First-principles data

With HSE06 fit to orders, we obtain for MnNa2O3 in C2/m (transition: Néel) a Néel temperature in the mean-field approximation from a fit to HSE06 energies of magnetic configurations of 71 K and a HSE06 Weiss constant from a fit to ordered spin states of -52 K.

With r2SCAN, we obtain for Sr3Sc2O6 in I4/mmm a modulus of rigidity of 55 GPa and a Young's modulus of 141 GPa.

With r2SCAN, we obtain for Sc2Si in Pnma a middle principal plasma frequency normalised by the highest of 0.93, a total solar absorptance of a smooth, flat surface of 48 %, a T_vis (daylight, 10 nm thick film) of 24 %, a plasmonic FOM (−Re ε/Im ε) at 633 nm of 0.00, a R(633 nm) of 50 % and a reflectivity difference ΔR between polarisations at λ = 633 nm of 6 points.

Calculations on DyKO2 in R-3m with r2SCAN yield a volumetric mass density of 6.07 g/cm3 and an energy above the lowest-energy combination of other phases of -155 meV atom⁻¹. Measurements on it find a density of 6.01 g/cm³ (α-NaFeO2 type, X-ray density).

With r2SCAN, we obtain for an In2NiY(112) slab in Cmcm (spin-unpolarized) a work function φ of 4.00 eV.

Calculations on TaN in P-62m with r²SCAN, intrinsic part, bands filled at 300 K yield an unconventional spin Hall conductivity (r²SCAN, spin polarisation along the spin flow) of 29 ħ/e S/cm and a spin Hall conductivity (r2SCAN) of -172 ħ/e S/cm.

With r2SCAN, we obtain for Ir2NiTi in Cmmm a volume of 13.4 A^3/atom.

Calculations on ScNbO8Se2 in P21/c with HSE06 yield a calculated band gap of 4.99 eV.

With r2SCAN, we obtain for Mn2Tm2O7 in Fd-3m a modulus of rigidity of 128 GPa and a Young's modulus of 323 GPa.

Calculations on W3Mg2O8 in P63mc with Boltzmann equation in r²SCAN+U yield an off-diagonal share of the phonon thermal conductivity at room temperature in an r2SCAN+U BTE calculation of 1.38 %, a κ_lat anisotropy (most conductive over least conductive direction) at room temperature calculated with r2SCAN+U of 2.08, a lattice thermal conductivity κ_l along the lowest-conductivity direction, calculated with r²SCAN+U at room temperature of 11.6 W/mK, a r2SCAN+U average phonon linewidth-to-frequency ratio at room temperature of 0.8 % and a r2SCAN+U BTE lattice thermal conductivity κ_lat at room temperature, averaged over x, y and z of 19.94 W/mK.

Calculations on CaTa2B6 in Immm with r2SCAN yield a magnetic moment of 0.00 Bohr magnetons per atom.

Calculations on Sc2Hg3In3 in Pmmm with r2SCAN yield a formation energy per atom of -0.35 eV atom⁻¹.

With r²SCAN+rVV10, we obtain for Bi8K2Se13 in C2/m a modulus of rigidity of 18 GPa and a Young's modulus of 46 GPa.

With r²SCAN+rVV10, we obtain for Sc2CO in R-3m a formation energy per atom of -2.17 eV atom⁻¹.

Calculations on FeGe2 in I4/mcm with r²SCAN, for the best-conducting or the mean polarisation (remark: above a zero of ε1 at 0.29 eV that is too damped to count) yield an energy of the lowest-lying plasmon mode for the most conducting or the mean polarization of 18.97 eV.

With r2SCAN, we obtain for Heusler Co2MnTi a volume of 12.5 A^3/atom.

With r²SCAN, from the Fermi surface, we obtain for Pd3Se4 in C2/m a mean plasma energy ħω_p of 2.60 eV.

Calculations on AuPtBa2 in Amm2 with r2SCAN yield a formation energy per atom of -0.83 eV atom⁻¹.

Calculations on c-BP with HSE06 yield a magnetic moment of 0.00 Bohr magnetons per atom.

Calculations on SnSe in Pnma with r²SCAN+rVV10 yield a κ_ph,a (300 K, r2SCAN BTE) of 0.93 W/mK, a lattice thermal conductivity κ_L in the c direction at room temperature from the phonon BTE with the r2SCAN functional of 1.43 W/mK, a phonon mean free path at which the normalized cumulative κ_L reaches 0.5 (BTE with r2SCAN, T = 300 K) of 13.0 nm, an isotopically pure average lattice thermal conductivity at room temperature (r2SCAN, BTE) of 1.79 W/mK and a four-phonon scattering fraction for heat-carrying modes at room temperature from the Boltzmann transport equation with r2SCAN of 15.7 %. As measured, it has a thermal conductivity of 0.74 W/(m K) (polycrystal, 95% dense, 300 K, less the electrons' part, laser flash) and a thermal conductivity of 1.9 W/(m K) (single crystal, along c, 300 K, total).

Calculations on MnK3O3 in P21/c with r2SCAN (remark: without LO-TO splitting) yield an ω_max(Γ) of 654 cm-1.

With r2SCAN, we obtain for an AlSrSi(11-22) slab in P-6m2 a surface energy γ of 0.84 J m-2.

Calculations on Mg3Y2 in I4/mmm with r2SCAN yield a modulus of rigidity of 28 GPa and a Young's modulus of 69 GPa.

Calculations on an Al2Ga2GeO8(20-1) slab in C2/m with r2SCAN yield an ionization potential of 8.24 eV.